Benchmark for jarosite-type RbFe3(SeO4)2(OH)6

Volume
- lab: 10.84 Å³/atom (100 K, diffraction)
- calculated, r²SCAN+U: 11.04 Å³/atom